Crystal  Space group  Case  Method  Remark  Result  measured
ordered FeSe₀.₅Te₀.₅  P3̄m1  -  SCAN  doubtful  density of electronic states g(E) within roughly 0.2 eV on either side of the Fermi level 0.882 states/eV per atom  -
VPtNi  Pmmm  +1.5% biaxial strain in the (001) plane  DFT (LDA)  -  density of electronic states g(E) within roughly 0.2 eV on either side of the Fermi level 0.852 states/eV per atom  -
Hf₂NbO₆  P3̄m1  +3% biaxial strain in the (0001) plane  LAK  doubtful: the average over energy may be far from the value at the Fermi level itself, and can even change the other way  density of electronic states g(E) within roughly 0.2 eV on either side of the Fermi level 0.728 states/eV per atom  -
SnSi7  P3m1  +1% biaxial strain in the (0001) plane  optB88-vdW  -  density of electronic states g(E) within roughly 0.2 eV on either side of the Fermi level 0.079 states/eV per atom  -
AgCrF₃  I4/mcm  spins ferromagnetic  DFT-PBEsol  -  density of electronic states g(E) within roughly 0.2 eV on either side of the Fermi level 0.277 states/eV per atom; spin polarization near EF 78.13 %; maximum spin magnetic moment on a single atom 3.493 μ_B  -
SrSnI₂  P3̄m1  -  DFT (LDA)  -  density of electronic states g(E) within roughly 0.2 eV on either side of the Fermi level 0.746 states/eV per atom; average Fermi velocity 3.643 10⁵ m/s  -
ZnIn2SiO6  P4/mmm  -  DFT (r2SCAN)  -  density of electronic states g(E) within roughly 0.2 eV on either side of the Fermi level 0.114 states/eV per atom  -
Mo₂Pt₃  P3̄m1  on the lattice of Mo2Ru3  PW91  -  density of electronic states g(E) within roughly 0.2 eV on either side of the Fermi level 1.305 states/eV per atom  -
ZrHfCN  R3m  -  rev-vdW-DF2  -  density of electronic states g(E) within roughly 0.2 eV on either side of the Fermi level 0.241 states/eV per atom; average Fermi velocity 8.407 10⁵ m/s  -
V₂CP  P6₃/mmc  on the lattice of Nb2CP  DFT (LDA)  -  density of electronic states g(E) within roughly 0.2 eV on either side of the Fermi level 0.648 states/eV per atom  -
ZrTi₂Si₂Ge  Cmmm  +0.75% uniaxial strain along [100]  rev-vdW-DF2  -  density of electronic states g(E) within roughly 0.2 eV on either side of the Fermi level 0.548 states/eV per atom; strain-induced change in total energy 0.418 meV per atom; uniaxial normal stress (compression negative) 1.107 GPa  -
fcc Ca  Fm-3m  -  DFT-PBE  -  density of electronic states g(E) within roughly 0.2 eV on either side of the Fermi level 1.262 states/eV per atom; average Fermi velocity 3.746 10⁵ m/s; Hill-averaged shear modulus GH 8.42 GPa; Hill-averaged Young's modulus 21.76 GPa; C11 22.38 GPa; C12 15.06 GPa  shear modulus = 7.4 GPa (fcc), Young's modulus = 20 GPa (fcc), C11 = 27 GPa, C12 = 18.2 GPa
CaMnNiP₂  I4̄m2  -  DFT-PBEsol  -  density of electronic states g(E) within roughly 0.2 eV on either side of the Fermi level 0.584 states/eV per atom  -
Zr₂MoRu₃Si₃  Amm2  -  revTPSS  -  density of electronic states g(E) within roughly 0.2 eV on either side of the Fermi level 0.566 states/eV per atom  -
CoNi₃B₂  Fmm2  +1.5% biaxial strain in the (001) plane  DFT (r2SCAN)  -  density of electronic states g(E) within roughly 0.2 eV on either side of the Fermi level 0.592 states/eV per atom; spin polarization near EF -18.51 %; maximum spin magnetic moment on a single atom 1.414 μ_B  -
MoPI  P6̄m2  at 1 GPa  rev-vdW-DF2  -  density of electronic states g(E) within roughly 0.2 eV on either side of the Fermi level 0.787 states/eV per atom  -